[DFT-r2SCAN] B20 CoSi (P213): volume = 10.6 A^3/atom
[DFT-PBE] PbS2Sn (R-3m, no. 166): volume = 26.0 A^3/atom
[DFT (LDA)] Cd2MnO4 (Fmmm, no. 69), 7.5 GPa: volume = 10.6 A^3/atom
[DFT-PBEsol] AsB2Sb (R3m, no. 160), uniaxial [0001] strain of +1%: volume = 15.8 A^3/atom
[SevenNet-l3i5 (machine-learned potential)] Ba2ZrPbO6 (I4/m): volume = 15.8 A^3/atom
[RPBE] GeNi2Zn (Fm-3m, no. 225): volume = 12.8 A^3/atom
[PET-OMAD-S (machine-learned potential)] Ga2Al2SnO8 (C2/m), +3% uniaxial strain along [001]: volume = 11.1 A^3/atom
[DFT-r2SCAN] delta-CuTi, uniaxial [100] strain of +2.4%: volume = 14.0 A^3/atom; vs expt.: unstrained CuTi (P4/mmm): volume 14.08 Å³/atom (diffraction)
[PET-OMat-S (machine-learned potential)] Cd2SeTe (P-4m2, no. 115): volume = 33.1 A^3/atom
[MACE-MPA-0 (machine-learned potential)] Mn3NSn (R-3m, no. 166), +0.8% (0001) biaxial strain: volume = 12.6 A^3/atom
[DFT-PBEsol] AlGaNP (P3m1, no. 156), -1% (10-10) biaxial strain: volume = 15.3 A^3/atom
[PBE+D3(BJ)] CdSnO2 (P4mm) (remark: doubtful): volume = 17.0 A^3/atom
[PET-OMAD-S+D3(BJ) (machine-learned potential)] Zr3N2O3 (Cmc21), -0.75% biaxial strain in the (001) plane: volume = 13.8 A^3/atom
[PET-OMat-S (machine-learned potential)] La3Sn (Pm-3m, no. 221): volume = 32.0 A^3/atom; vs expt.: volume 33.65 Å³/atom (diffraction)
[GFN1-xTB (tight binding)] TaMo3S8 (Pmm2) (remark: doubtful: it relaxed to a cell whose proportions differ from the given one's by over 8%): volume = 17.4 A^3/atom
[MACE-MPA-0 (machine-learned potential)] elpasolite Cl6Cs2LiY (Fm-3m, no. 225), -1% (110) biaxial strain: volume = 29.8 A^3/atom; vs expt.: unstrained Cl6Cs2LiY (Fm-3m): volume 28.82 Å³/atom (diffraction)